Computed values

GeSSe [P3m1] by r2SCAN+D3(BJ) → K_0 39 GPa
ordered K0.5Na0.5Au [P4/mmm] by PBE → K_0 20 GPa
Be4CuCd [F-43m] by SevenNet-0 (machine-learned potential) → K_0 136 GPa
WGe2 [I4/mmm] by PET-MAD-S 1.6 (machine-learned potential) → K_0 171 GPa
ThGeTe [I4/mmm] by SevenNet-0 (machine-learned potential) → K_0 73 GPa
HfNbCN [P3m1] by PET-OMAD-S (machine-learned potential) → K_0 264 GPa
PdPtAu2 [P-6m2], superlattice, 1/1 stacking by PET-OMat-S (machine-learned potential) → K_0 166 GPa
TaNbC2 [P-3m1] by SevenNet-0 (machine-learned potential) → K_0 307 GPa
CrMoNi6 [P2_1/m], superlattice, 2/2 stacking by MACE-MPA-0 (machine-learned potential) (remark: not the ground state) → K_0 214 GPa
SrH2 [Fm-3m] by PBEsol → K_0 38 GPa [expt.: SrH2 (P63/mmc): bulk modulus 42.4 GPa (extrapolated to zero pressure from above about 7 GPa, at room temperature, by x-ray diffraction under compression, on a powder)]
Y2TaNbO8 [P2], superlattice, 1/1 stacking by MACE-MPA-0 (machine-learned potential) → K_0 138 GPa
In2Al2PNSb2 [P3m1], superlattice, 1/1 stacking by MACE-MPA-0 (machine-learned potential) → K_0 60 GPa
In3GaTe2S2 [P3m1] by MACE-MPA-0+D3(BJ) (machine-learned potential) → K_0 25 GPa
TaNbW2C2N2 [Pmm2], superlattice, 1/1 stacking by PET-OMAD-S (machine-learned potential) → K_0 337 GPa
HfSeS [P-3m1], superlattice, 2/2 stacking by PBE+D3(BJ) → K_0 39 GPa
AgNi2In [P4/mmm] by PBE → K_0 129 GPa
YNbN2Se [P-6m2] by PET-MAD-S 1.6 (machine-learned potential) → K_0 148 GPa
AuCuPd [P2/m], superlattice, 1/1 stacking by PET-OMat-S (machine-learned potential) → K_0 146 GPa
PtRuNi2Si2Ge2 [Pm], superlattice, 1/1 stacking by PET-OMat-S (machine-learned potential) → K_0 156 GPa
LiAgGa2O4 [P3m1], superlattice, 1/1 stacking by SevenNet-0 (machine-learned potential) → K_0 90 GPa
VGeO4 [Cmmm], superlattice, 1/1 stacking by SevenNet-0 (machine-learned potential) → K_0 215 GPa
ordered Zr0.5Ti0.5Se2 [P-3m1] by PBE+D3(BJ) → K_0 39 GPa
RbCl [Pm-3m] by PET-OMAD-S (machine-learned potential) → K_0 20 GPa [expt.: bulk modulus 18.2 GPa (CsCl structure, high-pressure phase, equation-of-state fit extrapolated to zero pressure, high-pressure X-ray diffraction)]
ordered Si0.5Ge0.5 [Pmma], superlattice, 4/4 stacking by GFN1-xTB (tight binding) → K_0 79 GPa
WMoSe2S2 [P-6m2], superlattice, 2/2 stacking by PBE+D3(BJ) → K_0 61 GPa
GeCAs2O [Cc] by MACE-MPA-0 (machine-learned potential) → K_0 35 GPa
ordered Hf0.5Zr0.5H2 [R-3m] by PET-MAD-S 1.6 (machine-learned potential) → K_0 105 GPa
CdZn3Se2Te2 [P3m1] by Stillinger-Weber (force field) → K_0 66 GPa
BaSrCuO2Te [P4/mmm], 2 + 2 superlattice by MACE-MPA-0 (machine-learned potential) → K_0 59 GPa
2H-WSe2 by PET-OMat-S+D3(BJ) (machine-learned potential) → K_0 57 GPa [expt.: bulk modulus 72 GPa]
WSiGe [Cmme], superlattice, 2/2 stacking by LDA → K_0 219 GPa
ordered AlSb0.5As0.5 [Pmm2], superlattice, 3/3 stacking by PET-MAD-S 1.6 (machine-learned potential) → K_0 58 GPa